First-principles data

LaFe4Sb12 [Im-3] / PBE0 (remark: perhaps far from converged in the k-mesh) / Debye temperature: 285 K; vs expt.: Debye temperature = 305 K
skutterudite RhSb3 / HSE06+D3 / volume: 24 Å³/atom; vs expt.: volume = 24.59 Å³/atom (diffraction)